Calculated properties

K2PtCl6-type Rb₂WCl₆ was studied in vdW-DF-cx, where its density of states within about 0.2 eV of the Fermi energy equals 1.185 states/eV per atom.
SrZrAu₂Zn₂ (P3̄m1, trigonal) was studied in GGA-PBEsol, where its average volume per atom equals 21.0 Å^3/atom.
Within r²SCAN, Ni₂Co₃Pd (P6̄m2, hexagonal) (-1% biaxial strain in the (11-20) plane) (remark: without LO-TO splitting) is found to have a highest optical phonon frequency at Γ of 303 cm⁻¹.
Within OFR2, chalcopyrite silver aluminium sulfide (I4̄2d, tetragonal) is found to have a calculated minimum vertical band gap of 2.067 eV. In the lab, it shows a band gap of 3.13 eV (single crystal, room-temperature gap).
TiTa₂W₃ (Cmm2, orthorhombic) was studied in r²SCAN, where its calculated energy band gap equals 0.00 eV.
Mn₂CoGe (F4̄3m, cubic) (-2% biaxial strain in the (001) plane) was studied in r²SCAN (remark: doubtful: the run may have ended in a false, metastable or unconverged electronic or spin state), where its density ρ equals 7.622 g/cm3, its average nearest-neighbor distance equals 2.577 angstrom and its lattice strain Δd/d_0 of the (001) planes equals 3.954 %.
Within PET-OMAD-S (machine-learned potential), W₈NbMo (P1̄, triclinic) (-1.5% biaxial strain in the (001) plane) is found to have an average volume per atom of 15.6 Å^3/atom.
Within rVV10, NbWSSe₃ (P3m1, trigonal) (+1.6% biaxial strain in the (0001) plane) is found to have a density of states within about 0.2 eV of the Fermi energy of 0.582 states/eV per atom, an E(ε) − E(0) of 6.693 meV per atom and a mean in-plane normal stress in the tension-positive convention of 3.046 GPa.
Within HSE, BaCuAs₂ (R3̄m, rhombohedral) is found to have a calculated energy band gap of 0.00 eV.
YScAu₂Ga₂ (P3̄m1, trigonal) was studied in LDA, where its density of states within about 0.2 eV of the Fermi energy equals 0.440 states/eV per atom.
ScNiAs (F4̄3m, cubic) was studied in GGA-PBEsol, where its bulk modulus K equals 130 GPa.
Within PET-OMat-S (machine-learned potential), Au₃Ag₂In (P6̄m2, hexagonal) is found to have a min. optical phonon freq. at Γ (imag. as negative) of 32.34 cm⁻¹.
La₃Se₂SF₃ (R32, rhombohedral) was studied in DSH+SOC, where its calculated minimum vertical band gap equals 2.635 eV.
BaAlGaSe₄ (Ama2, orthorhombic) (-3% uniaxial strain along [001]) was studied in GGA-PBEsol, where its calculated energy band gap equals 2.15 eV.
vanadium sesquisulfide (R3̄c, rhombohedral) (at 2 GPa) was studied in PET-MAD-S 1.6 (machine-learned potential), where its average volume per atom equals 15.3 Å^3/atom.
TaNb₅ (C2/m, monoclinic) was studied in GGA-PBEsol, where its θ_D from elastic constants equals 250.9 K.
Within r2SCAN+rVV10, RbScGeCl₆ (P312, trigonal) (-1.5% biaxial strain in the (10-10) plane) is found to have a calculated minimum vertical band gap of 3.400 eV.
Zn₄InGaO₇ (P6₃/mmc, hexagonal) (-2.4% biaxial strain in the (11-20) plane) was studied in PBEsol+D3, where its calculated energy band gap equals 1.16 eV. When Zn4InGaO7 (amorphous) is measured, the optical gap is 2.85 eV (298 K, nominal target composition, film Zn content differs, Tauc plot).
AgCu3O2 (P2) was studied in r²SCAN, where its formation energy equals -0.42 eV per atom.
Ta₂Mo₃C₂N₃ (P6̄m2, hexagonal) was studied in MACE-MPA-0 (machine-learned potential) (remark: without LO-TO splitting), where its highest optical phonon frequency at Γ equals 601 cm⁻¹.
Within non-SCC DFTB (tight binding), silicon dioxide (R32, rhombohedral) (at 20 GPa) is found to have an average volume per atom of 11.3 Å^3/atom. In experiments on SiO2 (P3221) at ambient pressure, the volume is 12.55 Å³/atom (diffraction).
Within HISS+SOC, ordered TaNbGe₀.₅Si₀.₅ (P4mm, tetragonal) is found to have a density of states within about 0.2 eV of the Fermi energy of 0.323 states/eV per atom.
InGaAlP₃ (Pmm2, orthorhombic) was studied in GGA-PBEsol, where its bulk modulus K equals 79 GPa.
ordered Mg₀.₅Zn₀.₅BeSe₂ (P4̄2m, tetragonal) was studied in r²SCAN, where its unit-cell edge length a equals 5.435 angstrom, its lattice constant c equals 5.599 angstrom, its density ρ equals 4.253 g/cm3, its average nearest-neighbor distance equals 2.331 angstrom and its mean interatomic distance between selenium and its 4 nearest neighbouring atoms equals 2.382 angstrom.